DFT results

low-density amorphous InGaZnO4 (4.75 g/cm³), Zn atom (bonded to 4 O; 2.70 Å from the defect) at interstitial H (charge +1; as a hydroxyl; nearest metals Ga at 2.4 Å, Zn at 2.5 Å, Zn at 2.7 Å, Zn at 2.7 Å and Zn at 3.2 Å) by HSE06 on r2SCAN geometries (remark: such values missed their lab check; a learned potential made the glass) => C_Q(⁶⁷Zn) 29.1 MHz
amorphous oxide with a metal composition of In:Ga:Zn = 1:3:2, O atom (bonded to 2 Ga and 1 Zn; 3.59 Å from the defect) at interstitial H (charge -1; as a hydroxyl; nearest metals Zn at 2.4 Å, Zn at 2.5 Å, Ga at 2.5 Å, Zn at 2.8 Å and In at 3.1 Å) by HSE06 on r2SCAN geometries (remark: such values missed their lab check; a learned potential made the glass; metals trap two of the electrons, and in HSE06 such forms are almost never as stable as charge +1; includes a lasting rearrangement of the glass) => nuclear quadrupole coupling constant C_Q of ¹⁷O 4.94 MHz
reaction Ir(MeCp)(chd)* + H* → Ir(chd)* + MeCpH* on Ir(211), MeCpH: 1-methylcyclopentadiene, chd: 1,3-cyclohexadiene by RPBE//rev-vdW-DF2 (remark: this method puts whole depositions too far uphill) => reaction energy with each species adsorbed separately -1.34 eV
monoclinic hafnium dioxide [P21/c, #14], Ba substituting for Hf, μ_tot(q = +1) = 1 μB, μ_tot(q = 0) = 0 μB by HISS => mass-weighted structural difference ΔQ = (Σ m_i ΔR_i²)^½ between charge states +1 and 0 2.99 amu^½ Å, maximum atomic displacement between charge states +1 and 0 0.29 angstrom
Sc3RuC4 [C2/m, #12], structure optimized with r2SCAN, axes chosen so that a > c > b by DFT-PBEsol => average carrier speed at the Fermi level 3.85 ×10⁵ m/s
B1-phase AlN with Ge occupying 6.25% of the cation sites and 2.08% of the cation sites vacant for charge compensation, stress-free, Al44Ge3N48 SQS supercell, one configuration by r2SCAN+rVV10 (remark: not checked against measurements) => a lattice parameter 4.043 angstrom
bare Cu2O(111) surface, ordered monolayer of the phosphonic acid C6H6F9O3P (R-PO(OH)2 → RPO3H* + H*, R = 1H,1H,2H,2H-perfluorohexyl, H* on a surface anion), 1-molecule cell, 1.61 molecules/nm² by r2SCAN+rVV10 on rev-vdW-DF2 geometries (remark: this kind of calculation missed its lab check; such changes were mostly too negative; a non-stoichiometric surface may be more stable; protons moved, so the layer isn't quite the equation's product; includes a rearrangement of the surface) => work function shift relative to the uncoated surface, from the vacuum potential step in the absence of band bending -0.92 eV
gas-phase reaction NiCl2(C2H4) → NiCl2 + C2H4 by a collision-limit estimate on r2SCAN-D4//PBE0-D3(BJ) (remark: not checked against measurements) => log10 k_∞ (s⁻¹), upper bound, 200 °C 9.1, log10 k_∞ (s⁻¹), upper bound, 300 °C 10.4, log10 k_∞ (s⁻¹), upper bound, 400 °C 11.2
amorphous oxide with a metal composition of In:Ga:Zn = 10:1:1, O atom (bonded to 4 In at 2.16 to 2.32 Å), quenched, defect-free, sample ID 2 by DFT-r2SCAN (remark: such values missed their lab check; a learned potential made the glass) => nuclear quadrupole coupling constant C_Q of ¹⁷O 2.62 MHz, EFG tensor asymmetry 0.13
iridium(III) fluoride (IrF3) [R-3c, #167] by r2SCAN+rVV10//rev-vdW-DF2 (remark: not checked against measurements) => formation energy -1.55 eV per atom; vs measured: formation enthalpy -1.312 eV/atom (0 K)
hydrogenated amorphous silicon, with 10% H (modelled as H12Si108), reaction Si-H + HF → Si-F + H2 of one molecule with one Si-H bond, lowest found in a search over such bonds by rev-vdW-DF2 on r2SCAN+rVV10 geometries (remark: the same calculation in r2SCAN+rVV10 missed its lab check on reaction energies; a learned potential made the glass; some cells of the glass have a lower form) => overall reaction energy from the separated molecule and glass to the reacted glass and gaseous by-product (negative if exothermic) -1.10 eV
initially clean Cu(110) after adsorption of 11.2 F atoms per nm², removal of one surface atom as CuF2(g), A = 0.72 nm² per surface cell by r2SCAN+rVV10 (remark: not checked against measurements; a rebuilt layer, which a real surface needn't reach; an upper bound) => energy cost of removal at the easiest site found, with any ligands abstracted from the surface 3.39 eV
gas-phase reaction TiCl3(OEt) → TiCl3(OH) + C2H4 by ωB97M(2)//PBE0-D3(BJ) (remark: not checked against measurements) => reaction enthalpy change, ΔH_rxn (298 K) 88.0 kJ mol⁻¹
pristine W(110), reaction Mo(NtBu)2(NMe2)2 → Mo(NtBu)(NMe2)2* + NtBu* (Mo(NtBu)2(NMe2)2 = bis(tert-butylimido)bis(dimethylamido)molybdenum) at a full inhibitor layer of trimethoxy(propyl)silane (bound by Si(nPr)(OMe)3 → SiC5H13O2* + CH2O* + ½ H2; 2.0 per nm²), less one molecule per cell,, slab cell with a surface area of 1.48 nm² by r2SCAN+rVV10 (remark: the reference layer relaxed to a lower form) => reacting Mo-N distance at the transition state 2.54 angstrom, reacting Mo-W distance at the transition state 2.76 angstrom, reacting N-W distance at the transition state 2.14 angstrom
homogeneous gas reaction in which Ni(CH2CHCH2)2 and Zn(C2H5)2 swap ligands to yield Ni(CH2CHCH2)(C2H5) and Zn(CH2CHCH2)(C2H5) by PBE0-D3(BJ)//ωB97X-D3(BJ) (remark: not checked against measurements) => enthalpy change from reactants to products at 298 K 90.3 kJ mol⁻¹
HF attack on a B(OH)2-NHSiH3 cluster representing SiBN with B–N bond rupture in aqueous medium, microsolvated by 3 extra waters, 1 mol/L etchant, associative route by r2SCAN-D4/SMD//B3LYP-D4 (remark: this method missed its lab check) => ΔG_RC relative to isolated reactants (T = 25 °C) 14.4 kJ mol⁻¹, Gibbs energy of activation for TS1 measured from the separated reactants (B-F formation and H transfer, 25 °C) 66.4 kJ mol⁻¹, relative Gibbs energy of intermediate 1 (adduct, 25 °C, separated reactants = 0) 42.8 kJ mol⁻¹, G_rel of the 2nd TS (2 H transfers, T = 25 °C, zero at isolated reactants) 40.6 kJ mol⁻¹, Gibbs energy ΔG of the 2nd intermediate (addition complex) relative to the infinitely separated reactants at 25 °C -2.3 kJ mol⁻¹, ΔG(TS3, B–N cleavage) vs. separated reactants at 25 °C 11.1 kJ mol⁻¹